First-principles data

We ran r2SCAN meta-GGA on Co₂RuTa (space group I4/mmm, no. 139) and found that its volume per atom is 12.7 Å3/atom.

We ran HISS on WTaAs₂ (space group Imm2, no. 44) and found that its volume per atom is 16.3 Å3/atom.

We ran PET-OMat-S (machine-learned potential) on Al₄In₂As₅Sb (space group P3m1, no. 156) (pressurized to 8 GPa) and found that its volume per atom is 23.8 Å3/atom.

We ran r2SCAN meta-GGA on Sn₆Cu₃Ag₂Pd (space group P3m1, no. 156) (uniaxial strain ε = +1% along [0001]) and found that its volume per atom is 20.4 Å3/atom.

When Au₅Mn₃ (space group Cmmm, no. 65) (pressurized to 6 GPa) is calculated with DFT (PBEsol), the volume per atom is 15.4 Å3/atom.

When C4H12Si (space group Pnma) is calculated with r2SCAN+rVV10, the volume per atom is 9.2 Å3/atom.

In the lab, ZnSe (F-43m) shows a volume of 22.76 Å³/atom (diffraction). We ran r2SCAN meta-GGA on ZnSe (space group P63/mmc) and found that its volume per atom is 19.0 Å3/atom.

When VSeS (space group Pm, no. 6) (AFM stacking of FM (010) layers) is calculated with rev-vdW-DF2, the volume per atom is 18.0 Å3/atom.

We ran rev-vdW-DF2 on HfSn₂F₈ (space group C2/m, no. 12) and found that its volume per atom is 17.0 Å3/atom.

We ran DFT (PBEsol) on CsZnP (space group P-6m2) (-0.8% uniaxial strain along [1-100]) and found that its volume per atom is 27.2 Å3/atom.

We ran r2SCAN meta-GGA on Mo₃Ta₄ (space group C2/m, no. 12) (biaxially strained by -1% in the (001) plane) and found that its volume per atom is 16.7 Å3/atom.

When Mo2VReTe8 (space group Imm2) (-1% biaxial strain in the (010) plane) is calculated with r2SCAN+rVV10, the volume per atom is 25.2 Å3/atom.

When SnGeSi₁₀ (space group P3m1, no. 156) is calculated with SevenNet-0 (machine-learned potential), the volume per atom is 21.6 Å3/atom.

We ran DFT (PBEsol) on Hf₃Pb₄O₁₀ (space group I4/mmm, no. 139) and found that its volume per atom is 14.4 Å3/atom.

When CuCoIr₄Ru₂ (space group C222, no. 21) is calculated with MACE-MPA-0 (machine-learned potential), the volume per atom is 13.6 Å3/atom.

Experimentally, C10H9BrClNO2 (P21) at ambient pressure has a volume of 10.69 Å³/atom (110 K, diffraction). We ran rVV10 on C₁₀H₉BrClNO₂ (space group P2₁, no. 4) (pressurized to 2 GPa) and found that its volume per atom is 9.6 Å3/atom.